Calculated properties

formula; space group; case; theory; remark; result; observed
K2NiF4-type Ba2RuO4 (0 0 1) surface; -; thickness t = 6.7 Å; DFT-LDA; doubtful: it includes the strain energy of another functional's geometry; surface energy per unit area 0.6 J/m²; -
TiNiS2; Imm2; (010) surface, 16.9 Å film; DFT-LDA; -; near-Fermi-level density of states (DOS, window half-width ≈ 0.2 eV) 0.509 states/eV per atom; -
alpha-TiPt (1 0 0) surface; -; thickness t = 6.9 Å; MEAM (force field); -; surface energy per unit area 2.5 J/m²; -
zinc-blende CdSe; F-43m; -; DFT (PBE); -; "Hill shear modulus 14.93 GPa; aggregate Young's modulus Y (VRH) 40.35 GPa; stiffness matrix element C11 56.77 GPa; stiffness matrix element C12 39.42 GPa; stiffness matrix element C44 21.47 GPa; νH 0.351"; "CdSe (F-43m): Young's modulus = 53 GPa (film, on GaSb (211)B substrate, nanoindentation); CdSe (P63mc): shear modulus = 15.29 GPa (polycrystal, 295 K, from pulse-echo speeds of sound), Poisson's ratio = 0.37"
GaAl5P4Sb2; #8; Mg dopant on an Al site (site 3 of 5), 20% Mg doping; rSCAN; doubtful; "M_tot per cell 0.331 μB; largest atomic spin magnetic moment 0.117 μB"; -
FeNiB (1 1 0) surface; #69; thickness t = 7.1 Å; DFT-LDA; -; net spin moment 0.6 μB per atom; -
bcc Fe; Im-3m; (111) surface, 9.8 Å film; DFT (PBE); -; "mean NN distance 2.406 Å; film thickness t from the outermost nuclear positions 8.864 Å; smallest interatomic separation 2.379 Å"; -
Cd5Se4Te (1 0 0) surface; #119; thickness t = 8.9 Å; TPSS; -; valence band maximum below the vacuum level 5.5 eV; -